Crystal & Symmetry & System & Theory & Result & expt. \\
\hline
Na$_2$Nb$_4$O$_{11}$ (sodium niobium oxide) & P1, No. 1 & start: r²SCAN & GW (G₀W₀@r2SCAN) & calculated E$_g$ 3.8 eV & Na2Nb4O11 (C2/c): band gap 3.6 eV (powder) \\
PbTiB$_2$O$_6$ & R$\bar{3}$, No. 148 & - & hybrid DFT (HSE06) & enthalpy of formation -2.5 eV atom⁻¹ & - \\
intermetallic Y$_3$TcRu$_2$ & P$\bar{3}$m1, No. 164 & - & DFT (r2SCAN) & net spin moment 0.1 Bohr magnetons per atom & - \\
LaNiGe & Pnma & - & a learned potential, at 300 K with vibrations, on a structure that the potential relaxed and DFT didn't & MLIP atomic volume at 300 K with phonon contributions 20.04 Å³/atom & - \\